Computed values

formula & space group & system & theory & remark & result & measured \\
\hline
Cd2SeTe & P3m1 & biaxially strained by +2.4% in the (0001) plane & PBE+D3(BJ) & - & calculated smallest direct gap 0.249 eV & - \\
LaMn2Li3 & P6/mmm & under uniaxial strain of -2.4% in the [1-100] direction & PET-OMat-S (machine-learned potential) & - & V/N 20 Å^3/atom & - \\
Cu3Au-type TiZn3 & - & - & PET-OMat-S (machine-learned potential) & - & V/N 15 Å^3/atom & volume = 15.20 Å³/atom (diffraction) \\
Zn3S2Te & P3m1 & - & GGA-PBE & doubtful: the gap is so narrow that the bands may be inverted & harmonic mean of the directional hole effective masses 0.215 m_e & - \\
InGaP2 & P3m1 & under uniaxial strain of +1% in the [0001] direction & PBEsol+D3(BJ) & - & V/N 22 Å^3/atom & - \\
PbZrO3 & Pm-3m & 20 GPa & GGA-PBE & - & V/N 13 Å^3/atom & PbZrO3 (Pbam) at ambient pressure: volume = 14.27 Å³/atom (100 K, diffraction) \\
SnMgGe2N4 & Cm & biaxially strained by +2.4% in the (001) plane & GGA-PBEsol & - & V/N 14 Å^3/atom & - \\
KYTi2O6 & P4/mmm & at 6 GPa & HSEsol & - & calculated smallest direct gap 3.551 eV & - \\
Au & I4/mmm & - & GGA-PBE & doubtful & νH 0.437; polycrystalline longitudinal elastic wave velocity vl 3.006 km/s & Au (Fm-3m): longitudinal speed of sound = 3240 m/s (293 K, hard drawn); Au (phase not stated): Poisson's ratio = 0.42 (298 K, 99.8% purity) \\
Al2PAs & P3m1 & under uniaxial strain of +2% in the [0001] direction & r²SCAN+D3(BJ) & - & calculated VBM–CBM gap 1.5 eV & - \\
Sr2ZrRuO6 & P4/mmm & - & GGA-PBEsol & - & a-axis length 5.688 Å; c 3.997 Å; ρ 5.953 g/cm^3; average distance from each atom to its closest neighbor 2.150 Å; shortest Ru–X distance (X in the first shell) 1.967 Å; maximum distance from Ru to its first-shell neighbors 1.998 Å & - \\
calcium-ferrite-type CaCo2O4 & - & under uniaxial strain of -1% in the [100] direction & HSE & - & calculated smallest direct gap 3.488 eV & - \\
Mg4GeSiO8 & F-43m & - & rigid-ion Morse (force field) & - & isotropic shear modulus μ (Hill approximation) 89.30 GPa; Hill-averaged Young's modulus 228.8 GPa; single-crystal elastic constant C11 272.2 GPa; single-crystal elastic constant C12 125.4 GPa; single-crystal elastic constant C44 101.8 GPa; νH 0.281 & - \\
Ti4MoN5 & R-3m & - & PW91 & - & near-Fermi-level density of states (DOS, window half-width ≈ 0.2 eV) 0.426 states/eV per atom & - \\
SnSiC2 & P-4m2 & under uniaxial strain of -1.6% in the [100] direction & HSE & - & calculated smallest direct gap 2.682 eV & - \\
PtCu2Al & R-3m & - & EAM (force field) & doubtful: it relaxed to a cell whose proportions differ from the given one's by over 8%; without LO-TO splitting & highest-frequency Γ mode without LO–TO splitting 277 cm^-1 & - \\